formula	space group	case	functional	result	measured
ordered Hf$_{0.75}$Zr$_{0.25}$S$_2$	C2/m	-	PBE+D3(BJ)	lattice constant a 23.81 Å; b lattice parameter 3.611 Å; c-axis length 6.245 Å; mass per unit volume 5.661 g/cm³; avg. NN distance r$_{NN}$ 2.537 Å; cell angle beta (conventional cell) 105.2 °	-
ScAuGe	P6$_3$mc	-	r²SCAN	lattice constant a 4.325 Å; c-axis length 6.916 Å; mass per unit volume 9.324 g/cm³; avg. NN distance r$_{NN}$ 2.677 Å	a = 4.308, c = 6.846 Å (diffraction)
TiCu	P-6m2	under biaxial strain of -0.8% in the (0001) plane	GGA-PBEsol	lattice constant a 2.634 Å; c-axis length 4.549 Å; mass per unit volume 6.769 g/cm³; avg. NN distance r$_{NN}$ 2.634 Å; minimum first-shell coordination distance d$_{min}$ of Cu 2.634 Å; largest Cu–ligand distance in the first coordination shell 2.736 Å	unstrained TiCu (amorphous): density = 6.25 g/cm³
Ba$_3$MgMnO$_6$	R-3c	-	PBE+U	lattice constant a 10.22 Å; c-axis length 11.13 Å	-
RhCo$_3$	Cmmm	-	GGA-PBE	lattice constant a 5.140 Å; b lattice parameter 7.170 Å; c-axis length 2.585 Å; mass per unit volume 9.750 g/cm³; avg. NN distance r$_{NN}$ 2.556 Å; minimum first-shell coordination distance d$_{min}$ of Co 2.556 Å	-
ordered Ta$_{0.5}$Nb$_{0.5}$As$_{0.5}$P$_{0.5}$	Imm2	-	GGA-PBEsol	lattice constant a 3.344 Å; b lattice parameter 3.405 Å; c-axis length 11.44 Å; mass per unit volume 9.680 g/cm³; avg. NN distance r$_{NN}$ 2.538 Å; minimum first-shell coordination distance d$_{min}$ of Nb 2.510 Å	-
TaRuIrCo	Pmmm	+0.8% uniaxial strain along [100]	r²SCAN	lattice constant a 3.799 Å; b lattice parameter 3.790 Å; c-axis length 3.843 Å; mass per unit volume 16.00 g/cm³; avg. NN distance r$_{NN}$ 2.683 Å; minimum first-shell coordination distance d$_{min}$ of Ru 2.683 Å	-
TiSnTaS$_6$	-	2D sheet	r²SCAN	lattice constant a 6.221 Å; avg. NN distance r$_{NN}$ 2.426 Å; z$_{max}$ − z$_{min}$ of the atomic positions 2.813 Å; minimum first-shell coordination distance d$_{min}$ of Ti 2.411 Å; largest Ti–ligand distance in the first coordination shell 2.515 Å	-
TiMo2NiGe8	Pm	-	GGA-PBE	lattice constant a 6.590 Å; b lattice parameter 3.501 Å; c-axis length 8.495 Å; mass per unit volume 7.477 g/cm³; avg. NN distance r$_{NN}$ 2.573 Å; cell angle beta (conventional cell) 94.71 °	-
Au$_2$CuSn$_3$	R-3c	1.5 GPa	GGA-PBEsol	lattice constant a 7.391 Å; c-axis length 15.91 Å; mass per unit volume 10.77 g/cm³; avg. NN distance r$_{NN}$ 2.672 Å; minimum first-shell coordination distance d$_{min}$ of Cu 2.589 Å; largest Cu–ligand distance in the first coordination shell 2.785 Å	-
MnFe2CoNi2	P2/m	+1.6% uniaxial strain along [010]	GGA-PBE	lattice constant a 4.141 Å; b lattice parameter 2.806 Å; c-axis length 6.209 Å; mass per unit volume 8.087 g/cm³; avg. NN distance r$_{NN}$ 2.459 Å; minimum first-shell coordination distance d$_{min}$ of Co 2.486 Å	-
BaSnZr$_2$O$_6$	Pmm2	under biaxial strain of +1% in the (001) plane	r²SCAN	lattice constant a 4.213 Å; b lattice parameter 8.440 Å; c-axis length 4.198 Å; mass per unit volume 5.946 g/cm³; avg. NN distance r$_{NN}$ 2.166 Å; minimum first-shell coordination distance d$_{min}$ of O 1.993 Å	-
Ge$_2$Ga$_2$Te$_5$	P-3m1	under biaxial strain of +2.4% in the (0001) plane	r2SCAN+rVV10	lattice constant a 4.188 Å; c-axis length 16.31 Å; mass per unit volume 6.185 g/cm³; avg. NN distance r$_{NN}$ 2.837 Å; minimum first-shell coordination distance d$_{min}$ of Te 2.744 Å; largest Te–ligand distance in the first coordination shell 3.097 Å	-
ZrRu3C	Pm-3m	-	GGA-PBE	lattice constant a 4.090 Å; mass per unit volume 9.864 g/cm³; avg. NN distance r$_{NN}$ 2.214 Å; minimum first-shell coordination distance d$_{min}$ of Zr 2.892 Å; largest Zr–ligand distance in the first coordination shell 2.892 Å	-
SnZnO2	Pm	at 6 GPa	PBE+D3(BJ)	lattice constant a 4.634 Å; b lattice parameter 3.245 Å; c-axis length 10.89 Å; mass per unit volume 6.600 g/cm³; avg. NN distance r$_{NN}$ 2.055 Å; minimum first-shell coordination distance d$_{min}$ of Zn 1.995 Å	-
rhombohedral Al$_4$C$_3$	-	under biaxial strain of +3% in the (0001) plane	GGA-PBEsol	lattice constant a 3.439 Å; c-axis length 24.77 Å; mass per unit volume 2.827 g/cm³; avg. NN distance r$_{NN}$ 1.987 Å; minimum first-shell coordination distance d$_{min}$ of C 1.919 Å; largest C–ligand distance in the first coordination shell 2.217 Å	unstrained Al4C3 (D7_1 type, R-3m): a = 3.33, c = 24.98 Å; unstrained Al4C3 (hexagonal, R-3m): density = 2.95 g/cm³ (298 K)
Mg3Mn20P6	Fm-3m	-	GGA-PBE	lattice constant a 11.24 Å	-
CaPbTi$_2$O$_6$	P4/mmm	8 GPa	GGA-PBEsol	lattice constant a 3.830 Å; c-axis length 7.668 Å; mass per unit volume 6.480 g/cm³; avg. NN distance r$_{NN}$ 2.062 Å; minimum first-shell coordination distance d$_{min}$ of Ti 1.881 Å; largest Ti–ligand distance in the first coordination shell 1.953 Å	-
GaAlO$_3$	R3c	10 GPa	GGA-PBEsol	lattice constant a 4.828 Å; c-axis length 12.99 Å; mass per unit volume 5.497 g/cm³; avg. NN distance r$_{NN}$ 1.859 Å; minimum first-shell coordination distance d$_{min}$ of Ga 1.892 Å; largest Ga–ligand distance in the first coordination shell 2.068 Å	-
Ga$_2$AsCl	Pmn2$_1$	under biaxial strain of +1% in the (001) plane	GGA-PBEsol	lattice constant a 3.985 Å; b lattice parameter 5.765 Å; c-axis length 9.150 Å; mass per unit volume 3.947 g/cm³; avg. NN distance r$_{NN}$ 2.426 Å; minimum first-shell coordination distance d$_{min}$ of Cl 2.478 Å	-
Mg6N2PSb	P4/mmm	-	GGA-PBEsol	lattice constant a 4.246 Å; c-axis length 8.498 Å; mass per unit volume 3.540 g/cm³; avg. NN distance r$_{NN}$ 2.282 Å; minimum first-shell coordination distance d$_{min}$ of Sb 3.002 Å; largest Sb–ligand distance in the first coordination shell 3.071 Å	-
HfMo$_2$N$_3$	C2/m	ordered C2/m structure with 33% unlike-atom pairs	GGA-PBE	lattice constant a 12.54 Å; b lattice parameter 2.955 Å; c-axis length 7.661 Å; mass per unit volume 10.67 g/cm³; avg. NN distance r$_{NN}$ 2.192 Å; cell angle beta (conventional cell) 115.3 °	-
ordered Cd$_{0.2}$Zn$_{0.8}$S	R3m	-	GGA-PBEsol	lattice constant a 3.841 Å; c-axis length 47.58 Å; mass per unit volume 4.377 g/cm³; avg. NN distance r$_{NN}$ 2.335 Å; minimum first-shell coordination distance d$_{min}$ of Zn 2.311 Å; largest Zn–ligand distance in the first coordination shell 2.342 Å	-
In6P5As	Pm	+3% biaxial strain in the (001) plane	GGA-PBEsol	lattice constant a 7.456 Å; b lattice parameter 4.309 Å; c-axis length 10.06 Å; mass per unit volume 4.721 g/cm³; avg. NN distance r$_{NN}$ 2.564 Å; minimum first-shell coordination distance d$_{min}$ of In 2.550 Å	-